First-principles data

With GFN1-xTB (tight binding), we obtain for BC8 Ge (remark: without LO-TO splitting) a highest phonon wavenumber at q = 0 (without LO–TO splitting) of 228 cm-1. In the lab, Ge (diamond cubic, Fd-3m) shows a highest zone-centre phonon of 300.5 cm⁻¹ (300 K, micro-Raman spectroscopy).

With RPBE, we obtain for δ-HfN an elastic modulus C44 of 113.0 GPa, a Voigt-Reuss-Hill Poisson ratio ν_VRH of 0.258, a vL (polycrystal) of 5.821 km/s, a transverse sound velocity vt of the polycrystalline aggregate of 3.324 km/s and a Debye temperature ΘD from the average sound velocity of 482.3 K. As measured, it has a C44 of 150 GPa (295 K, neutron scattering), a Poisson's ratio of 0.28 (sound velocity) and a Debye temperature of 421 K (B1, calorimetric, computed per mole of metal atoms, not per mole of all atoms, low-temperature specific heat).

Calculations on a nanosheet of ordered Ta0.75Nb0.25S2 with PBEsol yield a N(E) within ~0.2 eV of EF of 0.717 states/eV per atom.

Calculations on monoclinic HfN4NbTiV in P2/m (fixed HfTiTaNbN4 cell) with r2SCAN (remark: doubtful) yield a total magnetic moment per atom of 0.1 μB per atom.

With PBEsol, we obtain for tetragonal CsP2Sc2 in I4/mmm an E_form of -1.0 eV/atom.

Calculations on monoclinic Ge4Si2Ta3 in C2 ([010], [001] shear strain component = +2.25%) with PET-OMat-S (machine-learned potential) yield a total energy per atom referenced to zero strain of 2.389 meV atom⁻¹ and a shear stress τ of 2.185 GPa.

With PBEsol, we obtain for hexagonal FH4N in P63mc (+1% biaxial (0001) strain at constant perpendicular cell length) a me* of 0.55 mₑ.

With PET-MAD-S 1.6 (machine-learned potential), we obtain for orthorhombic Al2AsB4P5 in Pmm2 a polycrystalline shear modulus in the Voigt-Reuss-Hill approximation of 89.68 GPa, an E_Hill of 215.8 GPa, a Voigt-Reuss-Hill Poisson ratio ν_VRH of 0.203, an empirically predicted hardness HV of 13.54 GPa, a vL (polycrystal) of 8.808 km/s and a transverse sound velocity vt of the polycrystalline aggregate of 5.375 km/s.

Calculations on orthorhombic F4SrZn in Cmc21 with PBEsol yield a lowest zone-center optical phonon frequency (negative if imaginary) of 63.72 cm-1, a mean electronic dielectric constant ε∞ of 2.435 and a n_avg (long-wavelength limit, mean over directions) of 1.560. Measurements on F4SrZn (I41/a) find a refractive index of 1.455 (at 589 nm, mean index of uniaxial crystal).

Calculations on 3C-CSi with r2SCAN (remark: doubtful: it includes the strain energy of another functional's geometry) yield a total energy with respect to the R3m structure of 0.15 meV atom⁻¹.

Calculations on cubic Ba2O6ScTa in Fm-3m with LDA yield a theoretical density of 7.363 g/cm³, an average distance from each atom to its closest neighbor of 2.172 Å, a unit-cell parameter a of 8.134 Å and a Sc-site bond length averaged over the 6 nearest neighbours of 2.083 Å. In experiments on it, a = 8.226 Å (powder, synchrotron X-ray diffraction).

Calculations on a nanosheet of CaO4Sn3 with SCAN (remark: doubtful) yield an E_vac − E_CBM of 1.7 eV.